Computed values

| Crystal | Symmetry | Case | Method | Remark | Theoretical band gap [eV] | measured |
|---|---|---|---|---|---|---|
| SnSiO4 | P2/c | - | PBE0 | - | 5.29 | - |
| Ti2WAl | P4/mmm | - | hybrid DFT (HSE06) | - | 0.00 | - |
| cadmium sulfide (CdS) | P42/mnm | - | hybrid DFT (HSE06) | - | 2.01 | CdS (P63mc): band gap = 2.42 eV |
| Pb4S3Te | C2/m | - | hybrid DFT (HSE06) | - | 0.99 | - |
| Cd2Mg3ZnS6 | P1 | - | hybrid DFT (HSE06) | - | 3.36 | - |
| NbWMo2Si8 | Pmmm | - | optPBE-vdW | - | 0.00 | - |
| ScNiAs | F-43m | - | DFT (PBEsol) | - | 0.47 | - |
| RbBeAs | P-6m2 | - | revPBE0 | - | 2.30 | - |
| CdZn4S5 | R3m | +5.4% shear strain between [0001] and [11-20] | RS-DDH | - | 2.90 | CdZn4S5 (alloy, F-43m): band gap = 3.25 eV (film, 190 nm, optical absorption) |
| La2Al2O2Se3S | Pmc21 | - | DFT (PBEsol) | - | 1.45 | - |
| strontium hexafluorozirconate (SrZrF6) | Cmme | on the lattice of BaZrF6 | DD-RSH-CAM | - | 12.55 | - |
| Ca2AuCu | Amm2 | - | OFR2 | - | 0.00 | - |
| alpha-tin monosulfide | - | at 1 GPa | DFT (PBEsol) | - | 0.47 | SnS (Pnma) at ambient pressure: band gap = 1.08 eV (300 K, optical absorption) |
| Y4S4TeSe | C2/m | - | hybrid DFT (HSE06) | - | 2.63 | - |
| GeSiC2 | P-6m2 | - | HSE06+D3(BJ) | - | 2.10 | - |
| K4H2ClBr | P2/m | at 6 GPa | hybrid DFT (HSE06) | - | 5.36 | - |
| K5AuO2Se | P4/mmm | - | mBJ | - | 3.34 | - |
| antiperovskite Co3MgC | Pm-3m | - | PBEsol+SOC | - | 0.00 | - |
| KSe8 | I-4m2 | - | rev-vdW-DF2 | doubtful: it relaxed to a cell whose proportions differ from the given one's by over 8% | 0.00 | - |
| MgHgS2 | R-3m | - | DFT (LDA) | - | 1.34 | - |
| Sr3SbBr3 | Pm-3m | - | hybrid DFT (HSE06) | - | 2.28 | - |
| BeCdSe2 | I-42d | - | DFT (r2SCAN) | - | 2.33 | - |
| Bi3GaP4 | Pm | - | HSEsol+SOC | - | 0.00 | - |
| HfIrCu | Cmcm | - | r2SCAN+rVV10 | - | 0.00 | - |